DFT results

formula; space group; case; theory; remark; average electron effective mass [m₀]; expt.
Ba3GaPO7; P63mc; -; PBE; -; 0.49; -
Mg5Zn2O7; C2/m; -; r²SCAN+D4; -; 0.34; -
AlCl3; C2/m; +2.4% biaxial strain in the (001) plane; PBE+D3; -; 0.57; -
ZrSi5C6; P3m1; -; GFN1-xTB (tight binding); -; 3.73; -
LuGaAl2O6; R3; -; PBE; -; 0.36; -
BiSbSe3; R3m; -; r²SCAN+D4; -; 0.15; -
In3GaSe3S; -; sheet, in-plane strain: +0.75%, biaxial; r2SCAN; -; 0.20; -
gahnite (zinc aluminate); -; -; LDA; -; 0.35; -
In2GaAl3N6; Cm; biaxially strained by -0.75% in the (001) plane; PBE+D3; -; 0.19; -
HfTi3O8; Cm; -3.6% biaxial strain in the (001) plane, other dimensions held; WC; doubtful; 1.71; -
MgCd2ZnTe4; Cm; -; r2SCAN; -; 0.13; -
8H-ZnS; P63mc; -; r2SCAN; -; 0.20; ZnS (F-43m): electron mass = 0.2 m_e (infrared cyclotron resonance in pulsed fields)
CdZnSSe; Pmm2; ε_[010] = +3.6%, uniaxial; PBEsol; -; 0.10; -
LiAg3O2; Ibam; -1% biaxial strain in the (001) plane; PBE; -; 1.23; -
ordered Zr0.75Ti0.25O2; Amm2; 4 GPa; r2SCAN; doubtful; 2.51; -
Hf2ZrTiO8; Cm; at 4 GPa; r2SCAN; -; 1.11; -
Cu4In3AlO8; P2/m; -0.5% uniaxial strain along [001]; PBEsol; -; 0.51; -
B2 rubidium chloride; -; -; PBEsol; -; 0.36; RbCl (rock salt, Fm-3m): electron mass = 1.04 m_e (polaron mass)
ordered Sn0.5Si0.5O2; Cmmm; biaxially strained by +0.5% in the (010) plane; PBEsol; -; 0.26; -
YLaAl2O6; P-3m1; -; PBEsol; -; 0.40; -
WMoS3Te; P3m1; +1.5% [1-100]/[0001] shear strain; PBE+D3(BJ); doubtful; 0.56; -
Sr2HfGeO6; Fm-3m; -; PBEsol; -; 0.37; -
Na6Cl5Br; Cmmm; -1% biaxial strain in the (010) plane; r2SCAN; -; 0.40; -
Na2CoSnO4; C2/m; ε_biax = +2% in the (001) plane, all other strains zero; PBE; doubtful: the gap is so narrow that the bands may be inverted; 0.69; -
MgCdZnTe3; P3m1; -; LDA; -; 0.09; -
α-aluminum fluoride; -; 8 GPa; PBE; -; 0.54; -
ordered InSe0.625S0.375; P3m1; -; PBE+D3; -; 0.11; -
GeZr2TiO8; Pmm2; -; PBE; -; 0.56; -
MgPbO3; R3c; -; PBE+U; -; 0.28; -
CaCl2; -; sheet, +1.5% uniaxial strain in its plane, at right angles to a shortest lattice vector; PBEsol; doubtful; 0.96; -
TiO2; P42/nmc; on the lattice of ZrO2; PBE+U; -; 0.82; unstrained TiO2 (anatase, I41/amd): electron mass = 1 m_e (single crystal)
TiGe2O6; C2; -; PBE; -; 1.51; -